Simulation summary

[GGA-PBEsol] SnGeTe₂(112̄0) surface (space group R3m), 6.4 Å thick: EA = 4.28 eV
[r²SCAN] SnO₂ (space group P3₁21): cell volume per atom = 16.7 A^3/atom [experiment: SnO2 (P42/mnm): volume 11.92 Å³/atom (diffraction)]